Computed values

HSE06+D3 run on magnesium bismuthide (Mg₃Bi₂) (space group P-3m1, trigonal) finished: heat of formation = -0.32 eV atom⁻¹; vs experimental value: formation enthalpy = -132 kJ/mol (298 K, Knudsen effusion mass spectrometry)
r²SCAN run on zincblende aluminum phosphide finished: volume = 20.6 Å^3/atom
PBE run on F3 H1 Li2 (space group P-6m2, hexagonal) finished: ρ_calc = 2.32 g/cm3, energy above the lowest-energy combination of other phases = 24 meV/atom, cohesive energy (E_coh) = 4.00 eV atom⁻¹
r²SCAN run on Co1 Mn1 Si1 Ti1 (space group P4₂/mmc, tetragonal) finished: ρ_calc = 6.84 g/cm3, cohesive energy (E_coh) = 4.87 eV atom⁻¹, DOS at E_F = 0.36 per eV per atom
r²SCAN run on Al5 Fe1 Gd3 (space group C2/m, monoclinic) finished: ρ_calc = 6.11 g/cm3, energy above the lowest-energy combination of other phases = 22 meV/atom, cohesive energy (E_coh) = 4.32 eV atom⁻¹, DOS at E_F = 0.59 per eV per atom
PBE run on lithium nitride (Li₃N) (space group P6/mmm, hexagonal) finished: shear modulus μ = 33 GPa, Young modulus = 82 GPa
a Pourbaix diagram (r2SCAN+rVV10, with tabulated energies of ions and oxides) run on Bi2 O7 Se2 Th3 (space group P4/nmm, tetragonal) finished: worst-case fractional loss of atoms except O and H by dissolution or volatilisation at pH 7 for potentials from −0.7 to 0.7 V = 29 %, volume ratio of oxygen-containing solid products to the parent phase at its least stable potential between −0.7 and 0.7 V at pH 7 = 0.5, max. ΔG_pbx (pH 7, −0.7 to 0.7 V) = 0.36 eV atom⁻¹
PBE run on molybdenum dichloride dioxide (MoO₂Cl₂) (space group Fmm2, orthorhombic) finished: ρ_calc = 2.71 g/cm3, cohesive energy (E_coh) = 4.59 eV atom⁻¹; vs experimental value: MoO2Cl2 (phase not stated): density = 3.31 g/cm³ (290 K)
r²SCAN run on indium antimonide (InSb) (space group P4₂/mnm, tetragonal) finished: calculated lowest direct bandgap = 0.08 eV; vs experimental value: InSb (F-43m): band gap = 0.17 eV (298 K, direct)
r2SCAN+U run on FeO2 (space group I41/amd) finished: volume = 11.7 Å^3/atom; vs experimental value: FeO2 (P1): volume = 14.21 Å³/atom (diffraction)
r²SCAN run on HoBi4Sb12 (space group R-3m) finished: ρ_calc = 7.47 g/cm3, energy above the lowest-energy combination of other phases = 120 meV/atom, DOS at E_F = 0.48 per eV per atom
r²SCAN run on HfW4Re3Os2 (space group P4/mmm) finished: heat of formation = 0.01 eV atom⁻¹
r²SCAN run on Al1 F6 In1 (space group P2₁/c, monoclinic) finished: heat of formation = -3.33 eV atom⁻¹
PBE0 run on K2NiF4-type K₂MgF₄ finished: calculated electronic band gap = 9.46 eV
PBE run on Ag2 Eu1 Si2 (space group I4/mmm, tetragonal) finished: net spin moment = 0.00 μB/atom
r²SCAN run on Li2SrGeO4 (space group I-42m) finished: ρ_calc = 4.22 g/cm3, energy above the lowest-energy combination of other phases = 6 meV/atom, cohesive energy (E_coh) = 4.96 eV atom⁻¹
r²SCAN run on rock-salt RbF (space group Fm-3m) finished: shear modulus μ = 14 GPa, Young modulus = 37 GPa; vs experimental value: shear modulus = 12.7 GPa (single crystal, Voigt-Reuss-Hill average of single-crystal constants), Young's modulus = 33.35 GPa (NaCl structure, polycrystal, 298 K, Voigt-Reuss-Hill average of single-crystal constants, from single-crystal elastic constants)
r²SCAN run on diiron nitride (Fe₂N) (space group P-1, triclinic) finished: highest magnetic moment on any atom = 2.90 μ_B, magnetization = 1.19 T, spin polarization ratio at the Fermi energy (absolute value) = 33 %, E(lowest non-FM order) − E(FM) = -45.8 meV per magnetic atom; vs experimental value: Fe2N (Pbcn): ordered moment = 0.06 μB (for Fe, average moment per Fe); Fe2N (ζ, Pbcn): saturation moment per atom = 0.033 μB (0 K)
HSE06 run on Cl4 Co1 Li1 (space group P2/c, monoclinic) finished: calculated lowest direct bandgap = 2.72 eV
r²SCAN run on Cu2 Li4 S3 (space group P2/c, monoclinic), NM calculation finished: ρ_calc = 2.72 g/cm3, cohesive energy (E_coh) = 3.54 eV atom⁻¹
r2SCAN+U run on Cl4 V1 Zn1 (space group Pmc2₁, orthorhombic) finished: net spin moment = 0.00 μB/atom
r²SCAN run on Na2HgSnS4 (space group Pmn21) finished: net spin moment = 0.00 μB/atom
r2SCAN+rVV10 run on Al1 Na1 O6 Pt2 (space group C2/m, monoclinic) finished: volume = 12.7 Å^3/atom
r²SCAN run on lithium tantalate (LiTaO₃) (space group R-3c, rhombohedral) finished: net spin moment = 0.00 μB/atom
r²SCAN run on Br2 F1 Fe1 Tl1 (space group I4/mmm, tetragonal) finished: net spin moment = 0.00 μB/atom
r2SCAN+rVV10 run on Co1 Mn3 O8 Rb1 (space group Cm, monoclinic) finished: highest magnetic moment on any atom = 2.47 μ_B, magnetization = 0.00 T, E(lowest non-FM order) − E(FM) = -20.3 meV per magnetic atom
PBE run on Mo1 Os3 Ta4 (space group Im-3m, cubic) finished: shear modulus μ = 89.3 GPa, Young modulus = 242 GPa
r²SCAN run on Ga1 Nd2 Zn1 (space group Fm-3m, cubic) finished: ρ_calc = 7.02 g/cm3, DOS at E_F = 0.811 per eV per atom
r²SCAN run on Cs2TlRhF6 (space group Fm-3m) finished: volume = 19.6 Å^3/atom
r2SCAN+D4 run on Ag2 Cu1 O4 S1 (space group I4/mmm, tetragonal) finished: volume = 12.7 Å^3/atom
r²SCAN run on La4SbTe7 (space group P-4m2) finished: net spin moment = 0.00 μB/atom
r2SCAN+U run on Cr3 Fe2 Li1 O8 (space group R3m, rhombohedral) finished: heat of formation = -2.15 eV atom⁻¹